When CsKSnF6 [P3m1, no. 156] is calculated with DFT (LDA), the V/N is 15.9 A^3/atom.
In the lab, AgAlSe2 (I-42d) shows a volume of 23.83 Å³/atom (diffraction). When chalcopyrite AgAlSe2 [I-42d, no. 122] is calculated with hybrid DFT (HSE06), the V/N is 24.7 A^3/atom.